Computed values

| compound | symmetry | theory | result | measured |
|---|---|---|---|---|
| Hf3Cl10 | P-1 | r2SCAN+rVV10 | calculated minimum direct band gap 1.17 eV | - |
| In2SiF6 | Fm-3m | r2SCAN+rVV10 | magnetic moment 0.0 μB/atom | - |
| InPb | R-3m | linear response in r2SCAN | dimensionless e-ph coupling constant 1.68 | - |
| lithium hexafluoroaluminate (Li3AlF6) | C2/m | DFT-r2SCAN | formation energy per atom -3.4 eV per atom | Li3AlF6 (C2/c): formation enthalpy -3.507 eV/atom (298 K, NIST-JANAF thermochemical tables) |
| Na2SrSnSe4 | Fmm2 | DD-r2SCANH with spin-orbit coupling | bandgap difference (lowest direct − fundamental, DD-r2SCANH) 0.25 eV | - |
| Ta2ReRu | Fm-3m | DFT-PBEsol | intrinsic resistivity at 300 K 29 micro-ohm cm | - |
| AcTeSe | Immm | r2SCAN+rVV10 | smallest eigenvalue of the plasma frequency tensor 0.16 eV; solar absorptance αs (flat surface) 66 %; Q_LSP (−ε′/ε″) at 1064 nm 1.04; R(1064 nm) 42 %; luminous transmittance in daylight (10 nm film) 89 %; reflectance difference between polarizations at 1064 nm 73 points | - |
| gallium arsenate (GaAsO4) | C2221 | DFT-HSE06 | calculated E_gap 5.4 eV | - |